[r2SCAN] CuCs₄O₄ (P4₂/nmc): density = 5.08 g/cm^3, energy above the convex hull of competing phases = 87 meV per atom, cohesive energy (E_coh) = 3.07 eV atom⁻¹
[r²SCAN+U] Sr2CoMnO5 (Ima2): formation energy per atom = -2.37 eV atom⁻¹
[r²SCAN+rVV10] Nb₃K₂Cl₉ (C2/m): density = 3.23 g/cm^3, energy above the convex hull of competing phases = -33 meV per atom, cohesive energy (E_coh) = 4.26 eV atom⁻¹
[r2SCAN] AlNi₆Ti (P4/mmm): density = 7.88 g/cm^3, energy above the convex hull of competing phases = 89 meV per atom, cohesive energy (E_coh) = 4.89 eV atom⁻¹
[PBE] SrSiO₃ (Cm): density = 3.56 g/cm^3, cohesive energy (E_coh) = 6.08 eV atom⁻¹; vs measured: SrSiO3 (hexagonal SrSiO3): density = 3.65 g/cm³ (single crystal)
[r²SCAN+rVV10] HgTl₂GeSe₄ (I-42m): bulk modulus K = 32 GPa
[HSE06] B3PO3 (R3): theoretical VBM–CBM gap = 4.02 eV
[r2SCAN] ordered NaBr₀.₅Cl₁.₅ (C2/m): shear modulus μ = 6.5 GPa, tensile modulus = 17 GPa
[r2SCAN] ordered Zr₀.₅Ti₀.₅C (Fd-3m): theoretical VBM–CBM gap = 0.00 eV
[r2SCAN] AlCaRbF₆ (Imma): magnetization M = 0.00 μB/atom
[r2SCAN] OsRh₂LiO₆ (Pmn2₁): density = 7.88 g/cm^3, energy above the convex hull of competing phases = 80 meV per atom, cohesive energy (E_coh) = 4.92 eV atom⁻¹, electronic density of states at the Fermi level N(E_F) = 0.11 per eV per atom
[r²SCAN+U] MoLiF₄ (P2₁/c): density = 4.12 g/cm^3
[r2SCAN] FeSc3O6 (Amm2): density = 4.35 g/cm^3, cohesive energy (E_coh) = 6.61 eV atom⁻¹
[r²SCAN+U] MnO₂H (Pmn2₁): cell volume per atom = 8.5 Å^3/atom; vs measured: MnO2H (Pnma): volume = 8.72 Å³/atom (diffraction)
[r2SCAN] ReCsF₆ (P-1): magnetization M = 0.25 μB/atom
[HSE06] TiAg₃KTe₄ (P-43m): theoretical VBM–CBM gap = 1.99 eV